* Cd5 Cl1 H1 O1 S5 Zn1 (space group #11): HSE06+D3 calculated minimum vertical gap between the valence and conduction bands 2.42 eV, calculated band-gap energy (incl. SOC) 2.41 eV, D_calc 4.67 g/cm^3, E_hull (compound itself excluded from the hull) 40 meV/atom
* La3Ga5HfO14 (space group P321): HSE calculated minimum vertical gap between the valence and conduction bands 5.61 eV
* Ba4Sn3O10 (space group I4/mmm): HSE calculated minimum vertical gap between the valence and conduction bands 3.43 eV, calculated band-gap energy (incl. SOC) 3.13 eV
* K-beta-alumina (KAl₁₁O₁₇): HSE calculated minimum vertical gap between the valence and conduction bands 6.73 eV
* Cs2PbZnO4 (space group Pca21), no spin: r²SCAN calculated minimum vertical gap between the valence and conduction bands 1.51 eV
* N3 Te3 Y5 (space group #63): HSE calculated minimum vertical gap between the valence and conduction bands 1.71 eV, calculated band-gap energy (incl. SOC) 1.60 eV
* K3Mg2SbO6 (space group C2/m): HSE calculated minimum vertical gap between the valence and conduction bands 5.28 eV
* NaVO3 (space group P4mm): HSE calculated minimum vertical gap between the valence and conduction bands 2.31 eV [expt.: NaVO3 (C2/c): band gap = 3.1 eV (powder, 295 K, diffuse reflectance)]
* Ga3 Se1 Te2 (space group #63): HSE calculated minimum vertical gap between the valence and conduction bands 1.55 eV, calculated band-gap energy (incl. SOC) 1.32 eV [expt.: Ga3 Se1 Te2 (alloy, C2/m): band gap = 1.78 eV (nanostructure, room-temperature photoluminescence)]
* Tl2TeO4 (space group P42/mbc): r²SCAN calculated minimum vertical gap between the valence and conduction bands 1.93 eV
* Lu1 O7 Sb1 Sc2 (space group #63): HSE calculated minimum vertical gap between the valence and conduction bands 5.51 eV, calculated band-gap energy (incl. SOC) 5.27 eV
* KCuHfSe3 (space group P21/m): HSE calculated minimum vertical gap between the valence and conduction bands 1.15 eV, calculated band-gap energy (incl. SOC) 1.11 eV [expt.: band gap = 1.3 eV (powder, diffuse reflectance)]